{"compound": "ordered W0.5Mo0.5Rh", "space_group": "No. 123", "method": "DFT-LDA", "volume per atom [Å3/atom]": 14.1}
{"compound": "ordered GaAs0.5Sb0.5", "space_group": "No. 156", "system": "+1.2% uniaxial strain parallel to [11-20]", "method": "HSE06 hybrid DFT", "volume per atom [Å3/atom]": 26.0}
{"compound": "Li5NBr2", "space_group": "No. 71", "method": "HSE06 hybrid DFT", "volume per atom [Å3/atom]": 17.1}
{"compound": "FrNa3I4", "space_group": "Cmmm", "method": "GGA-PBEsol", "volume per atom [Å3/atom]": 39.5}
{"compound": "NbVF6", "space_group": "I4/mmm", "method": "r2SCAN meta-GGA", "volume per atom [Å3/atom]": 16.2}
{"compound": "In4Al2P3Sb3", "space_group": "P3m1", "method": "GGA-PBEsol", "volume per atom [Å3/atom]": 28.1}
{"compound": "Ba2SrLa3Ca6", "space_group": "No. 107", "method": "optB88-vdW", "remark": "doubtful: it relaxed to a cell whose proportions differ from the given one's by over 8%", "volume per atom [Å3/atom]": 41.3}
{"compound": "Co2HfSi2", "space_group": "No. 139", "method": "GGA-PBEsol", "volume per atom [Å3/atom]": 13.0}
{"compound": "Ag5Cu3", "space_group": "No. 123", "system": "+1.5% uniaxial strain parallel to [110]", "method": "HSE06 hybrid DFT", "volume per atom [Å3/atom]": 15.7}
{"compound": "ordered Ba0.8Ca0.2Te", "space_group": "No. 139", "system": "biaxially strained by +1.6% in the (110) plane", "method": "rev-vdW-DF2", "volume per atom [Å3/atom]": 42.6}
{"compound": "ordered Ta5Si0.5Ge0.5", "space_group": "No. 12", "method": "HSE06 hybrid DFT", "volume per atom [Å3/atom]": 17.4}
{"compound": "Y3Ru2In", "space_group": "No. 123", "system": "biaxially strained by +2% in the (110) plane", "method": "WC", "volume per atom [Å3/atom]": 21.7}
{"compound": "Zr4ZnGa", "space_group": "No. 97", "method": "r2SCAN meta-GGA", "volume per atom [Å3/atom]": 20.1}
{"compound": "Ca3AuN", "space_group": "No. 221", "system": "+2.4% uniaxial strain parallel to [001]", "method": "r2SCAN meta-GGA", "volume per atom [Å3/atom]": 22.5, "lab value": "unstrained Ca3AuN (Pm-3m): volume 22.42 Å³/atom (diffraction)"}
{"compound": "Ag2Al", "space_group": "P-62m", "method": "HISS", "volume per atom [Å3/atom]": 16.7}
{"compound": "ordered CuAl0.5Ga1.5O4", "space_group": "No. 166", "method": "HSE06 hybrid DFT", "volume per atom [Å3/atom]": 10.1}
{"compound": "wurtzite BeTe", "space_group": "P63mc", "system": "-1.2% biaxial strain in the (0001) plane", "method": "GGA-PBEsol", "volume per atom [Å3/atom]": 21.6}
{"compound": "AlBrI2", "space_group": "P-1", "method": "DFT-LDA", "volume per atom [Å3/atom]": 36.4}
{"compound": "ScC2", "space_group": "No. 191", "method": "HSE06 hybrid DFT", "volume per atom [Å3/atom]": 8.2}
{"compound": "ordered TiTa0.5Nb0.5Ru2", "space_group": "No. 123", "method": "GGA-PBEsol", "volume per atom [Å3/atom]": 14.8}
{"compound": "Pb3Zn2Se5", "space_group": "No. 160", "system": "biaxially strained by -1% in the (0001) plane", "method": "r2SCAN+rVV10", "volume per atom [Å3/atom]": 26.8}
{"compound": "ordered InP0.5As0.5", "space_group": "No. 156", "method": "PET-OMat-S (machine-learned potential)", "volume per atom [Å3/atom]": 28.0}
{"compound": "ScZn2Ga", "space_group": "No. 123", "method": "r2SCAN meta-GGA", "volume per atom [Å3/atom]": 16.4}
{"compound": "Rh2CuGe", "space_group": "No. 225", "method": "optB86b-vdW", "volume per atom [Å3/atom]": 13.3}
{"compound": "AlBN2", "space_group": "No. 115", "system": "biaxially strained by +1% in the (001) plane", "method": "r2SCAN meta-GGA", "volume per atom [Å3/atom]": 8.1}
{"compound": "ScIr2RhB2", "space_group": "No. 65", "method": "r2SCAN+D3(BJ)-ATM", "volume per atom [Å3/atom]": 12.7}
{"compound": "In5GaAsPSb4", "space_group": "No. 8", "method": "optB88-vdW", "volume per atom [Å3/atom]": 32.9}
{"compound": "SrTlClBr2", "space_group": "No. 11", "method": "r2SCAN meta-GGA", "volume per atom [Å3/atom]": 35.0}
{"compound": "scheelite-type HfSiO4", "space_group": "No. 88", "system": "biaxially strained by +2.4% in the (110) plane", "method": "OFR2", "volume per atom [Å3/atom]": 9.9, "lab value": "unstrained HfSiO4 (I41/amd): volume 10.73 Å³/atom (diffraction)"}
{"compound": "ordered CsAuZnTe1.5Se0.5", "space_group": "No. 8", "method": "GGA-PBEsol", "volume per atom [Å3/atom]": 32.1}
{"compound": "Ga4AlN2As3", "space_group": "No. 160", "system": "biaxially strained by +0.5% in the (0001) plane", "method": "DFT-LDA", "volume per atom [Å3/atom]": 17.6}
{"compound": "InAl5AsSb5", "space_group": "No. 156", "system": "at p = 1.5 GPa", "method": "B1WC", "volume per atom [Å3/atom]": 27.9}